Computed values

GaCu2Sr2 (space group #71) was studied in PBEsol, where its longitudinal wave velocity of the polycrystalline aggregate equals 3.359 km s⁻¹, its S-wave velocity of the polycrystalline material equals 1.883 km s⁻¹ and its Debye temperature ΘD from the average sound velocity equals 219.6 K.
Within PBEsol, Ag2Pt3Pd3 (space group #10) is found to have a longitudinal wave velocity of the polycrystalline aggregate of 4.367 km s⁻¹, a S-wave velocity of the polycrystalline material of 2.022 km s⁻¹ and a Debye temperature ΘD from the average sound velocity of 274.1 K.
Within PET-OMAD-S (machine-learned potential), rocksalt ScSb (space group #225) is found to have a longitudinal wave velocity of the polycrystalline aggregate of 4.533 km s⁻¹, a S-wave velocity of the polycrystalline material of 2.533 km s⁻¹ and a Debye temperature ΘD from the average sound velocity of 289.3 K.
Ag3AsSe4 (space group #215) was studied in PBEsol, where its longitudinal wave velocity of the polycrystalline aggregate equals 3.498 km s⁻¹, its S-wave velocity of the polycrystalline material equals 1.333 km s⁻¹ and its Debye temperature ΘD from the average sound velocity equals 153.4 K.
La3ZnO (space group #221) was studied in SevenNet-l3i5 (machine-learned potential), where its longitudinal wave velocity of the polycrystalline aggregate equals 3.531 km s⁻¹, its S-wave velocity of the polycrystalline material equals 1.696 km s⁻¹ and its Debye temperature ΘD from the average sound velocity equals 191.0 K.
Pd7Ir (space group Fm-3m) was studied in MACE-MPA-0 (machine-learned potential), where its longitudinal wave velocity of the polycrystalline aggregate equals 4.491 km s⁻¹, its S-wave velocity of the polycrystalline material equals 2.233 km s⁻¹ and its Debye temperature ΘD from the average sound velocity equals 301.5 K.
NbTa3Na4O12 (space group #229) was studied in SevenNet-0 (machine-learned potential), where its longitudinal wave velocity of the polycrystalline aggregate equals 7.329 km s⁻¹, its S-wave velocity of the polycrystalline material equals 4.071 km s⁻¹ and its Debye temperature ΘD from the average sound velocity equals 578.7 K.
Ni3Fe3SbAs2 (space group #189) was studied in PBEsol (remark: not the ground state), where its longitudinal wave velocity of the polycrystalline aggregate equals 4.779 km s⁻¹, its S-wave velocity of the polycrystalline material equals 2.006 km s⁻¹ and its Debye temperature ΘD from the average sound velocity equals 287.1 K.
Within PBEsol, WIrRh2 (space group Cmcm) is found to have a longitudinal wave velocity of the polycrystalline aggregate of 5.792 km s⁻¹, a S-wave velocity of the polycrystalline material of 3.201 km s⁻¹ and a Debye temperature ΘD from the average sound velocity of 440.5 K.
GaLiC (space group #216) was studied in PET-OMat-S+D3(BJ) (machine-learned potential), where its longitudinal wave velocity of the polycrystalline aggregate equals 7.628 km s⁻¹, its S-wave velocity of the polycrystalline material equals 5.066 km s⁻¹ and its Debye temperature ΘD from the average sound velocity equals 767.6 K.
AlAuScLi (space group #216) was studied in PET-OMat-S (machine-learned potential), where its longitudinal wave velocity of the polycrystalline aggregate equals 4.883 km s⁻¹, its S-wave velocity of the polycrystalline material equals 2.805 km s⁻¹ and its Debye temperature ΘD from the average sound velocity equals 363.1 K.
SrMgIn2 (space group Fm-3m) was studied in SevenNet-0 (machine-learned potential), where its longitudinal wave velocity of the polycrystalline aggregate equals 2.705 km s⁻¹, its S-wave velocity of the polycrystalline material equals 0.555 km s⁻¹ and its Debye temperature ΘD from the average sound velocity equals 61.83 K.
Within PBEsol, Ti4Bi2Sb5As (space group Amm2) is found to have a longitudinal wave velocity of the polycrystalline aggregate of 4.491 km s⁻¹, a S-wave velocity of the polycrystalline material of 2.558 km s⁻¹ and a Debye temperature ΘD from the average sound velocity of 306.6 K.
Sn3CdSr2 (space group #8) was studied in PBEsol, where its longitudinal wave velocity of the polycrystalline aggregate equals 3.187 km s⁻¹, its S-wave velocity of the polycrystalline material equals 1.635 km s⁻¹ and its Debye temperature ΘD from the average sound velocity equals 177.3 K.
InAlO3 (space group Pm-3m) was studied in SevenNet-l3i5 (machine-learned potential), where its longitudinal wave velocity of the polycrystalline aggregate equals 7.066 km s⁻¹, its S-wave velocity of the polycrystalline material equals 3.738 km s⁻¹ and its Debye temperature ΘD from the average sound velocity equals 572.3 K.
Ca2CuSi (space group Fm-3m) was studied in PET-OMAD-S (machine-learned potential), where its longitudinal wave velocity of the polycrystalline aggregate equals 4.863 km s⁻¹, its S-wave velocity of the polycrystalline material equals 2.581 km s⁻¹ and its Debye temperature ΘD from the average sound velocity equals 308.8 K.
Within MACE-MPA-0+D3(BJ) (machine-learned potential), TaGaBa2O6 (space group #225) is found to have a longitudinal wave velocity of the polycrystalline aggregate of 5.882 km s⁻¹, a S-wave velocity of the polycrystalline material of 3.314 km s⁻¹ and a Debye temperature ΘD from the average sound velocity of 463.3 K.
Within PBEsol, Zn4TeSe3 (space group #215) is found to have a longitudinal wave velocity of the polycrystalline aggregate of 4.206 km s⁻¹, a S-wave velocity of the polycrystalline material of 2.232 km s⁻¹ and a Debye temperature ΘD from the average sound velocity of 258.5 K.
Within r²SCAN, fluorite-type Al2Cu (space group Fm-3m) is found to have a longitudinal wave velocity of the polycrystalline aggregate of 6.799 km s⁻¹, a S-wave velocity of the polycrystalline material of 3.927 km s⁻¹ and a Debye temperature ΘD from the average sound velocity of 518.4 K. In experiments on Al2Cu (I4/mcm), the Debye temperature is 402 K (single crystal, from elastic constants, pulse-echo-overlap elastic constants at 4.2 K).
AlGa2AgLa (space group #44) was studied in PBEsol, where its longitudinal wave velocity of the polycrystalline aggregate equals 4.542 km s⁻¹, its S-wave velocity of the polycrystalline material equals 2.489 km s⁻¹ and its Debye temperature ΘD from the average sound velocity equals 303.6 K.
GaAlNi4Hf4Sb2 (space group #82) was studied in PBEsol, where its longitudinal wave velocity of the polycrystalline aggregate equals 4.996 km s⁻¹, its S-wave velocity of the polycrystalline material equals 2.873 km s⁻¹ and its Debye temperature ΘD from the average sound velocity equals 366.0 K.
CdZnLa3 (space group #63) was studied in HSE06, where its longitudinal wave velocity of the polycrystalline aggregate equals 3.214 km s⁻¹, its S-wave velocity of the polycrystalline material equals 1.851 km s⁻¹ and its Debye temperature ΘD from the average sound velocity equals 194.4 K.
MgAuIn (space group F-43m) was studied in SevenNet-l3i5 (machine-learned potential), where its longitudinal wave velocity of the polycrystalline aggregate equals 3.082 km s⁻¹, its S-wave velocity of the polycrystalline material equals 1.242 km s⁻¹ and its Debye temperature ΘD from the average sound velocity equals 146.7 K.
Al9Ti2Y (space group #164) was studied in PBEsol, where its longitudinal wave velocity of the polycrystalline aggregate equals 7.285 km s⁻¹, its S-wave velocity of the polycrystalline material equals 4.356 km s⁻¹ and its Debye temperature ΘD from the average sound velocity equals 563.9 K.